{"formula": "In3GaSb3P", "sg": "R3m", "xc": "DFT-PBEsol", "highest Gamma-point phonon wavenumber of the calculated cell [cm-1]": 281.9, "energy relative to the composition-weighted average of In3GaP4 and In3GaSb4 in their P-43m forms [meV atom⁻¹]": 35.89}
{"formula": "B2 cobalt aluminide", "sg": "Pm-3m", "case": "(110) slab, 12.0 Å film", "xc": "DFT-PBE", "density of states within about 0.2 eV of the Fermi energy [states/eV per atom]": 0.501}
{"formula": "trigonal CdMgO3Zn", "sg": "P3m1", "xc": "HSEsol", "calculated maximum bandgap in the neighbourhood of the Fermi energy [eV]": 1.540, "calculated highest occupied to lowest unoccupied eigenvalue gap [eV]": 1.540}
{"formula": "monoclinic ordered Sn0.5Ge0.5C", "sg": "Cm", "xc": "DFT-PBEsol", "density [g cm⁻³]": 6.496, "average nearest-neighbor distance ⟨d_NN⟩ [Å]": 2.023, "unit-cell edge length a [Å]": 5.865, "b-axis length [Å]": 10.15, "cell length c [Å]": 5.546, "angle between the a and c axes of the conventional cell [degrees]": 90.01}
{"formula": "monoclinic Ga3N8Nb3", "sg": "Pm", "xc": "DFT-PBE", "mean nearest-neighbour (NN) distance of gallium for a coordination number of 4 [Å]": 1.965}
{"formula": "trigonal CMoNTa", "sg": "P3m1", "xc": "DFT-PBEsol", "density of states within about 0.4 eV of the Fermi energy [states/eV per atom]": 0.303}
{"formula": "hexagonal C2HfNb", "sg": "P-6m2", "case": "(11-20) slab, 9.6 Å film", "xc": "DFT-PBEsol", "E_surf [J m-2]": 3.69}
{"formula": "PtNiAl2", "sg": "P21", "xc": "DFT-PBEsol", "shortest interatomic distance d_min [Å]": 2.445}
{"formula": "beta-Si3N4", "sg": "P63/m", "case": "neutral N vacancy (site 2 of 2), 42-atom cell", "xc": "DFT-r2SCAN", "total magnetization of the cell [Bohr magnetons]": 1, "maximum local spin moment [Bohr magnetons]": 0.052}
{"formula": "cubic Ag4MgSc3", "sg": "Im-3m", "xc": "DFT-PBE", "bulk modulus K [GPa]": 75}
{"formula": "monoclinic ordered Mg0.5Zn0.5O", "sg": "C2/m", "case": "(010) slab, 7.5 Å film", "xc": "RPBE", "E_vac − E_VBM [eV]": 4.19}
{"formula": "gamma-GaSe", "sg": "R3m", "xc": "DFT-r2SCAN", "remark": "doubtful: it includes the strain energy of another functional's geometry", "formation energy [eV atom⁻¹]": -0.68, "expt.": "GaSe (phase not stated): formation enthalpy = -38.5 kcal/mol (298 K)"}
{"formula": "Y2ScInN4", "sg": "P4mm", "case": "(110) surface, 9.5 Å film", "xc": "SCAN", "remark": "doubtful: it includes the strain energy of another functional's geometry", "E_surf [J m-2]": 1.01}
{"formula": "cubic CdF8Sr3", "sg": "Pm-3m", "xc": "DFT-PBEsol", "longitudinal acoustic velocity (polycrystalline average) [km s⁻¹]": 5.069, "shear sound speed (polycrystalline) [km s⁻¹]": 2.566, "elastic Debye temperature θ_D [K]": 345.5}
{"formula": "monoclinic MoSSe", "sg": "Cm", "case": "atomically thin sheet, 2 layers", "xc": "PET-MAD-S 1.6+D3(BJ) (machine-learned potential)", "cleavage energy [J m-2]": 0.45}
{"formula": "monoclinic ordered Mg0.5Hg0.5Se0.25Te0.75", "sg": "Pm", "xc": "PET-OMAD-S (machine-learned potential)", "shear modulus (VRH average) [GPa]": 10.75, "Hill-averaged Young's modulus [GPa]": 29.49}
{"formula": "2H-tungsten diselenide", "sg": "P6_3/mmc", "xc": "HSE06@PBE", "calculated maximum bandgap in the neighbourhood of the Fermi energy [eV]": 1.312, "calculated highest occupied to lowest unoccupied eigenvalue gap [eV]": 1.312, "expt.": "band gap = 1.2 eV (2H)"}
{"formula": "orthorhombic ordered W0.5Mo0.5Se2", "sg": "Pmma", "case": "I-for-Se substitution (next to 2 Mo and 1 W), 1 in 16", "xc": "PBE+D3(BJ)", "unit-cell edge length a [Å]": 12.88, "b-axis length [Å]": 3.288, "cell length c [Å]": 5.695, "mean dopant–neighbour distance over the 3 closest atoms [Å]": 2.762, "relative change in volume per atom [%]": 1.424}
{"formula": "tetragonal ordered W0.5Mo0.5GeSi", "sg": "P4mm", "case": "(110) slab, 9.3 Å film", "xc": "PET-OMat-S (machine-learned potential)", "E_surf [J m-2]": 1.70}
{"formula": "monoclinic Mo2S6W", "sg": "Cm", "case": "atomically thin sheet, 1 layer", "xc": "MACE-MPA-0+D3(BJ) (machine-learned potential)", "cleavage energy [J m-2]": 0.52}
{"formula": "Mg3ZnO4", "sg": "R-3m", "case": "(11-20) surface, 7.6 Å film", "xc": "DFT-PBE", "average nearest-neighbor distance ⟨d_NN⟩ [Å]": 2.050, "distance between the top and bottom atomic planes of the slab [Å]": 5.985, "shortest interatomic distance d_min [Å]": 1.991}
{"formula": "trigonal NbS7SeW3", "sg": "P3m1", "xc": "r2SCAN+D3(BJ)", "density of states within about 0.4 eV of the Fermi energy [states/eV per atom]": 0.202}
{"formula": "Sn3ZnO4", "sg": "Pmm2", "case": "F substituting for O (next to 2 Zn), 1 in 16", "xc": "r2SCAN+D3(BJ)-ATM", "remark": "doubtful: the moment doesn't fit the electron count, so bands are partly filled on this k-mesh", "total magnetization of the cell [Bohr magnetons]": 0.704, "maximum local spin moment [Bohr magnetons]": 0.020}
{"formula": "SnGeO4", "sg": "I-4m2", "case": "neutral Ge vacancy, 30-atom cell", "xc": "PBE0@PBE", "calculated maximum bandgap in the neighbourhood of the Fermi energy [eV]": 3.076, "calculated highest occupied to lowest unoccupied eigenvalue gap [eV]": 3.076}